Calculated properties

Within r2SCAN shifted to the HSE06 gap, La2Zn2O5 [Pnma] is found to have a static refractive index n(0) of 2.02, an ε∞ of 4.07, a real part of the complex refractive index at 589 nm of 2.06, a static electronic birefringence of 0.033, an optical anisotropy Δn (589 nm) of 0.036 and an Abbe number Vd of 36. monoclinic Rb3TlNp2Se6 [C2/m, No. 12] was studied in r2SCAN+rVV10 shifted to the HSE06 gap, where its static refractive index n(0) equals 2.48, its ε∞ equals 6.15, its real part of the complex refractive index at 589 nm equals 2.51, its static electronic birefringence equals 0.416, its optical anisotropy Δn (589 nm) equals 0.244 and its photon energy hν at the 1 per micron onset of direct absorption equals 1.45 eV. Within r2SCAN+rVV10 shifted to the HSE06 gap, monoclinic Rb3Ce2BiTe6 [C2/m, No. 12] is found to have a static refractive index n(0) of 2.34, an ε∞ of 5.49, a real part of the complex refractive index at 589 nm of 2.47, a static electronic birefringence of 0.147, an optical anisotropy Δn (589 nm) of 0.185 and an Abbe number Vd of 15. Within r2SCAN shifted to the HSE06 gap, orthorhombic AlPu3S6 [Cmc2_1, No. 36] is found to have a static refractive index n(0) of 2.40, an ε∞ of 5.74, a real part of the complex refractive index at 589 nm of 2.57, a static electronic birefringence of 0.098, an optical anisotropy Δn (589 nm) of 0.177 and a photon energy hν at the 1 per micron onset of direct absorption of 2.52 eV. Within r2SCAN+rVV10 shifted to the HSE06 gap, triclinic Al(NO3)(SeO4)·7H2O [P-1, No. 2] is found to have a static refractive index n(0) of 1.54, an ε∞ of 2.39, a real part of the complex refractive index at 589 nm of 1.56, a static electronic birefringence of 0.093, an optical anisotropy Δn (589 nm) of 0.098 and an Abbe number Vd of 61. Within r2SCAN+U shifted to the HSE06 gap, triclinic Bi2MnCrO6 [P1, No. 1] is found to have a static refractive index n(0) of 2.46, an ε∞ of 6.06, a real part of the complex refractive index at 589 nm of 2.63, a static electronic birefringence of 0.189, an optical anisotropy Δn (589 nm) of 0.290 and a photon energy hν at the 1 per micron onset of direct absorption of 2.40 eV. Within r2SCAN+rVV10 shifted to the HSE06 gap, triclinic C10H10N4OS [P-1, No. 2] is found to have a static refractive index n(0) of 1.91, an ε∞ of 3.65, a real part of the complex refractive index at 589 nm of 2.02, a static electronic birefringence of 0.643, an optical anisotropy Δn (589 nm) of 0.807 and an Abbe number Vd of 9.5. Within r2SCAN+rVV10 shifted to the HSE06 gap, monoclinic Na2CeAcS4 [P2/m, No. 10] is found to have a static refractive index n(0) of 2.04, an ε∞ of 4.17, a real part of the complex refractive index at 589 nm of 2.10, a static electronic birefringence of 0.096, an optical anisotropy Δn (589 nm) of 0.107 and an Abbe number Vd of 26. hexagonal NaNbTe2 [P6_3/mmc, No. 194] was studied in r2SCAN+rVV10 shifted to the HSE06 gap, where its static refractive index n(0) equals 3.65, its ε∞ equals 13.3, its real part of the complex refractive index at 589 nm equals 3.29, its static electronic birefringence equals 0.852, its optical anisotropy Δn (589 nm) equals 0.401 and its photon energy hν at the 1 per micron onset of direct absorption equals 1.17 eV. Within r2SCAN+rVV10 shifted to the HSE06 gap, monoclinic C12H19N3O3 [P2_1, No. 4] is found to have a static refractive index n(0) of 1.65, an ε∞ of 2.71, a real part of the complex refractive index at 589 nm of 1.67, a static electronic birefringence of 0.127, an optical anisotropy Δn (589 nm) of 0.138 and an Abbe number Vd of 36. Within r2SCAN+rVV10 shifted to the HSE06 gap, orthorhombic Rb2KVS4 [Pmmn, No. 59] is found to have a static refractive index n(0) of 2.13, an ε∞ of 4.55, a real part of the complex refractive index at 589 nm of 2.39, a static electronic birefringence of 0.072, an optical anisotropy Δn (589 nm) of 0.195 and a photon energy hν at the 1 per micron onset of direct absorption of 2.54 eV. Within r2SCAN+rVV10 shifted to the HSE06 gap, GeS [P4/nmm] is found to have a static refractive index n(0) of 4.58, an ε∞ of 21.0, a real part of the complex refractive index at 589 nm of 5.82, a static electronic birefringence of 1.334, an optical anisotropy Δn (589 nm) of 1.836 and a photon energy hν at the 1 per micron onset of direct absorption of 1.18 eV. Experiment gives GeS (Pnma) a refractive index of 3.5 (single crystal, 298 K, zero-frequency limit, electronic part only) and an electronic permittivity of 14.8 (along c). triclinic C12H30N2O14 [P-1, No. 2] was studied in r2SCAN+rVV10 shifted to the HSE06 gap, where its static refractive index n(0) equals 1.56, its ε∞ equals 2.44, its real part of the complex refractive index at 589 nm equals 1.57, its static electronic birefringence equals 0.124, its optical anisotropy Δn (589 nm) equals 0.132 and its Abbe number Vd equals 60. Within r2SCAN+U+rVV10 shifted to the HSE06 gap, CrSiF6·4H2O [P21/c] is found to have a static refractive index n(0) of 1.43, an ε∞ of 2.04, a real part of the complex refractive index at 589 nm of 1.44, a static electronic birefringence of 0.044, an optical anisotropy Δn (589 nm) of 0.044 and an Abbe number Vd of 100. C18H18O4S2 [C2] was studied in r2SCAN+rVV10 shifted to the HSE06 gap, where its static refractive index n(0) equals 1.83, its ε∞ equals 3.34, its real part of the complex refractive index at 589 nm equals 1.89, its static electronic birefringence equals 0.285, its optical anisotropy Δn (589 nm) equals 0.335 and its Abbe number Vd equals 16. Within r2SCAN+rVV10 shifted to the HSE06 gap, rhombohedral Cu2SnCl6 [R-3, No. 148] is found to have a static refractive index n(0) of 2.12, an ε∞ of 4.48, a real part of the complex refractive index at 589 nm of 2.48, a static electronic birefringence of 0.265, an optical anisotropy Δn (589 nm) of 0.613 and a photon energy hν at the 1 per micron onset of direct absorption of 2.17 eV. rhombohedral Pa6NpN12 [R-3, No. 148] was studied in r2SCAN shifted to the HSE06 gap, where its static refractive index n(0) equals 2.93, its ε∞ equals 8.59, its real part of the complex refractive index at 589 nm equals 3.16, its static electronic birefringence equals 0.065, its optical anisotropy Δn (589 nm) equals 0.084 and its Abbe number Vd equals 9.9. Within r2SCAN+rVV10 shifted to the HSE06 gap, monoclinic Ag2HgGeTe3Se [Cm, No. 8] is found to have a static refractive index n(0) of 3.51, an ε∞ of 12.3, a real part of the complex refractive index at 589 nm of 3.29, a static electronic birefringence of 0.452, an optical anisotropy Δn (589 nm) of 0.488 and a photon energy hν at the 1 per micron onset of direct absorption of 0.57 eV. cubic Rb4NaPu3O12 [Im-3m, No. 229] was studied in r2SCAN shifted to the HSE06 gap, where its static refractive index n(0) equals 2.10, its ε∞ equals 4.42, its real part of the complex refractive index at 589 nm equals 2.24, its photon energy hν at the 1 per micron onset of direct absorption equals 2.62 eV, its calculated energy difference ΔE (absorption onset minus band gap) equals 0.32 eV and its photon energy hν at the 10 per micron onset of direct absorption equals 2.96 eV. monoclinic Sr2CeTaO6 [P2_1/c, No. 14] was studied in r2SCAN+U shifted to the HSE06 gap, where its static refractive index n(0) equals 1.95, its ε∞ equals 3.79, its real part of the complex refractive index at 589 nm equals 1.98, its static electronic birefringence equals 0.011, its optical anisotropy Δn (589 nm) equals 0.011 and its Abbe number Vd equals 36. monoclinic BaMn(PO4)ClF [P2_1/c, No. 14] was studied in r2SCAN+U shifted to the HSE06 gap, where its static refractive index n(0) equals 1.79, its ε∞ equals 3.22, its real part of the complex refractive index at 589 nm equals 1.84, its static electronic birefringence equals 0.111, its optical anisotropy Δn (589 nm) equals 0.155 and its photon energy hν at the 1 per micron onset of direct absorption equals 3.03 eV. monoclinic K2H2P2O6·H2O [P2_1/c, No. 14] was studied in r2SCAN shifted to the HSE06 gap, where its static refractive index n(0) equals 1.53, its ε∞ equals 2.35, its real part of the complex refractive index at 589 nm equals 1.54, its static electronic birefringence equals 0.022, its optical anisotropy Δn (589 nm) equals 0.021 and its Abbe number Vd equals 63. Within r2SCAN+rVV10 shifted to the HSE06 gap, rhombohedral MgCdSeS [R3m, No. 160] is found to have a static refractive index n(0) of 2.22, an ε∞ of 4.93, a real part of the complex refractive index at 589 nm of 2.36, a static electronic birefringence of 0.000, an optical anisotropy Δn (589 nm) of 0.039 and a photon energy hν at the 1 per micron onset of direct absorption of 2.38 eV. monoclinic K2Pb2Te2S [C2/m, No. 12] was studied in r2SCAN shifted to the HSE06 gap with spin–orbit coupling, where its static refractive index n(0) equals 2.98, its ε∞ equals 8.89, its real part of the complex refractive index at 589 nm equals 2.89, its static electronic birefringence equals 0.617, its optical anisotropy Δn (589 nm) equals 0.412 and its photon energy hν at the 1 per micron onset of direct absorption equals 1.11 eV.